{"compound": "In3 Mo1 Zr4", "space_group": "P4/mmm, #123", "method": "LDA", "density of states within about 0.4 eV of the Fermi level [states/eV per atom]": 0.663}
{"compound": "O4 Sn2 Ti1", "space_group": "P42/mbc, #135", "system": "substitutional Ta impurity at the Sn site (Ta_Sn), sublattice concentration 1/8", "method": "PBEsol", "remark": "doubtful: the cell isn't fully relaxed", "substitution energy [eV]": 0.46}
{"compound": "Hf2WTiC4", "space_group": "R3m", "system": "(11-20) surface, 4.7 Å film", "method": "HSE06", "theoretical band gap [eV]": 0.00}
{"compound": "Ta2W2Se7Te", "space_group": "Pm", "system": "Fe substituting for Ta (next to 5 Se and 1 Te), 1 in 4", "method": "HSE06", "remark": "doubtful", "net spin moment of the cell [μB]": 1.004}
{"compound": "C1 Co2 Mg1 Rh1", "space_group": "Pmmm, #47", "method": "PBEsol+DMFT", "largest lasting moment of a d shell in the paramagnet [μB]": 0.525, "largest instantaneous moment of a d shell [μB]": 1.479}
{"compound": "Nb1 Se5 Te3 W3", "space_group": "P1, #1", "system": "substitutional Br impurity at the Se site (Br_Se) (site 5 of 5), sublattice concentration 1/10", "method": "r²SCAN+rVV10", "lattice constant a [Å]": 3.423, "lattice constant b [Å]": 5.936, "lattice constant c [Å]": 13.93, "mean distance from the doped site to its 3 nearest neighbours [Å]": 2.644, "change in volume per atom [%]": 0.215}
{"compound": "ZrRh3Ge2", "space_group": "P63/mmc", "system": "(10-10) surface, 11.0 Å film", "method": "MACE-MPA-0 (machine-learned potential)", "surface energy [J/m2]": 1.74}
{"compound": "AgInSTe", "space_group": "I212121", "system": "Al substituting for In, 1 in 8", "method": "WC", "remark": "doubtful: it includes the strain energy of another functional's geometry", "substitution energy [eV]": -0.78}
{"compound": "(110)-oriented Au1 Bi1 O2 surface", "space_group": "P21/m, #11", "system": "9.2 Å thick", "method": "OFR2", "theoretical smallest direct gap [eV]": 1.577}
{"compound": "Zr2V3Ir", "space_group": "P63/mmc", "method": "PBEsol", "lowest optical phonon at the zone centre (negative if imaginary) [cm⁻¹]": 93.80}
{"compound": "Bi1 Cu1 Pd6", "space_group": "P4/mmm, #123", "system": "neutral Pd-on-Bi antisite (Pd_Bi), simulation box of 32 atoms", "method": "r²SCAN-L", "density of states within about 0.4 eV of the Fermi level [states/eV per atom]": 0.975}
{"compound": "(100)-oriented Al1 Cs1 Se2 surface", "space_group": "C2/c, #15", "system": "10.6 Å thick", "method": "HSE06", "ionization potential [eV]": 5.29}
{"compound": "Ca2NF", "space_group": "Fd-3m", "system": "(001) surface, 7.4 Å film", "method": "r2SCAN", "surface energy [J/m2]": 0.70}
{"compound": "(11-20)-oriented Al3 As2 In1 P2 surface", "space_group": "R3m, #160", "system": "4.0 Å thick", "method": "r2SCAN", "electron affinity [eV]": 3.59}
{"compound": "Cd4 Mg3 O8 Zn1", "space_group": "P1, #1", "method": "LDA", "electron effective mass [m_e]": 0.18}
{"compound": "(001)-oriented Al1 Pd4 surface", "space_group": "P213, #198", "system": "9.9 Å thick", "method": "r2SCAN", "mean distance to the nearest neighbour [Å]": 2.552, "distance between the film's outermost nuclei [Å]": 9.027, "shortest distance between two atoms [Å]": 2.456}
{"compound": "C4 Cs3 O4 Rb1", "space_group": "Amm2, #38", "method": "MS-B86bl", "volume [Å³/atom]": 22.8}
{"compound": "Hg1 Mg3 Se1 Te3", "space_group": "R3m, #160", "method": "PBEsol", "electron effective mass [m_e]": 0.12}
{"compound": "Hf3 N3 Zr1", "space_group": "R3m, #160", "method": "SevenNet-0 (machine-learned potential)", "shear modulus (Hill average) [GPa]": 57.05, "Young's modulus (Hill average) [GPa]": 155.5, "elastic constant C11 [GPa]": 276.0, "elastic constant C12 [GPa]": 144.7, "elastic constant C13 [GPa]": 149.2, "elastic constant C33 [GPa]": 260.1}
{"compound": "Al4 Ir1 Pd3", "space_group": "R3, #146", "system": "substitutional Pt impurity at the Ir site (Pt_Ir), sublattice concentration 1/4", "method": "PET-OMAD-S (machine-learned potential)", "substitution energy [eV]": -0.56}
{"compound": "Ba1 Mo3 Se3", "space_group": "P63/m, #176", "method": "vdW-DF3-opt1", "density of states within about 0.4 eV of the Fermi level [states/eV per atom]": 0.484}
{"compound": "(110)-oriented zircon-type scandium vanadate surface", "system": "12.0 Å thick", "method": "vdW-DF3-opt2", "theoretical smallest direct gap [eV]": 2.598, "expt.": "bulk ScVO4 (I41/amd): optical gap 3.49 eV (77 K, lowest band of the luminescence excitation spectrum)"}
{"compound": "(11-20)-oriented H2 S1 Se1 Y2 surface", "space_group": "P-3m1, #164", "system": "7.5 Å thick", "method": "HISS", "electron affinity [eV]": 2.74}
{"compound": "InSn2Se4", "space_group": "I-42d", "method": "r2SCAN", "formation energy [eV/atom]": -0.46}
{"compound": "Ir1 Rh1 Ta1 Zn1", "space_group": "I-4m2, #119", "system": "substitutional Ga impurity at the Zn site (Ga_Zn), 12.5% Ga substitution", "method": "HISS", "density of states within about 0.4 eV of the Fermi level [states/eV per atom]": 0.213}
{"compound": "(0001)-oriented Ir3 Mo1 surface", "space_group": "P63/mmc, #194", "system": "8.7 Å thick", "method": "optB86b-vdW", "density of states within about 0.2 eV of the Fermi level [states/eV per atom]": 0.797}
{"compound": "Te4 Ti5", "space_group": "I4/m, #87", "method": "r²SCAN+rVV10", "density of states within about 0.4 eV of the Fermi level [states/eV per atom]": 0.819}
{"compound": "ZrTiCu", "space_group": "P4/nmm", "system": "V substituting for Ti, 1 in 8", "method": "PBEsol", "density of states within about 0.4 eV of the Fermi level [states/eV per atom]": 0.839}
{"compound": "TaNbW6", "space_group": "P4/mmm", "system": "neutral W vacancy (site 1 of 3), 32-atom cell, from the pure elements", "method": "MACE-MPA-0 (machine-learned potential)", "formation energy [eV]": 4.66}
{"compound": "AuOCl (gold oxychloride)", "space_group": "R-3, #148", "system": "substitutional P impurity at the O site (P_O), sublattice concentration 1/12", "method": "PBEsol", "substitution energy [eV]": 0.87}
{"compound": "(100)-oriented In5 Pt1 surface", "space_group": "P21/m, #11", "system": "8.3 Å thick", "method": "PET-OMat-S (machine-learned potential)", "surface energy [J/m2]": 0.43}
{"compound": "Fe3 Ni4 Pt1", "space_group": "R-3m, #166", "system": "neutral vacancy on the Ni sublattice (V_Ni) (next to 6 Fe and 6 Ni), relative to the pure elements, supercell of 32 atoms", "method": "HSE06", "remark": "doubtful: it includes the strain energy of another functional's geometry", "formation energy [eV]": 1.86}